Calculated properties

Q: What does r2SCAN linear response, Monte Carlo give for monoclinic Zn2Ni3Co2Se7 (C2, No. 5) (transition: Curie)?
A: The Curie temperature from linear-response exchange parameters is 308 K.

Task: estimate the r2SCAN linear response, Monte Carlo result for rhombohedral Ac2NiCoO6 (R-3, No. 148) (transition: Curie).
Answer: Curie temperature from linear-response exchange parameters 277 K

Q: What does PBE linear response, Monte Carlo give for cubic Fe3Rh (Pm-3m, No. 221) (transition: Curie)?
A: The Curie temperature from linear-response exchange parameters is 904 K.

Task: estimate the PBE linear response, Monte Carlo result for tetragonal Co9H (I4/mmm, No. 139) (transition: Curie).
Answer: Curie temperature from linear-response exchange parameters 1379 K

Task: estimate the r2SCAN linear response, Monte Carlo result for cubic RbFePtF6 (F-43m, No. 216).
Answer: Curie temperature from linear-response exchange parameters 572 K

Q: What does r2SCAN linear response, Monte Carlo give for monoclinic LiZnMn2S4 (Pc, No. 7) (transition: Curie)?
A: The Curie temperature from linear-response exchange parameters is 120 K.

Q: What does r2SCAN linear response, Monte Carlo give for rhombohedral Fe3CrO6 (R-3, No. 148) (transition: Curie)?
A: The Curie temperature from linear-response exchange parameters is 819 K.

Task: estimate the PBE linear response, Monte Carlo result for hexagonal Ba2CrRuO6 (P63mc, No. 186) (transition: Curie).
Answer: Curie temperature from linear-response exchange parameters 701 K

Task: estimate the PBE linear response, Monte Carlo result for tetragonal Mn2Co4SnSb (P4/mmm, No. 123) (transition: Curie).
Answer: Curie temperature from linear-response exchange parameters 1015 K

Q: What does PBE linear response, Monte Carlo give for trigonal HfMnSb2 (P-3m1, No. 164) (transition: Curie)?
A: The Curie temperature from linear-response exchange parameters is 260 K.

Q: What does r2SCAN linear response, Monte Carlo give for rhombohedral Y2Fe17 (R-3m) (transition: Curie)?
A: The Curie temperature from linear-response exchange parameters is 1488 K.
When it is measured, the Curie temperature is 330 K (Th2Zn17 type).

Q: What does PBE linear response, Monte Carlo give for half-Heusler MnAuSn (transition: Curie)?
A: The Curie temperature from linear-response exchange parameters is 754 K.
In the lab, it shows a Curie temperature of 570 K.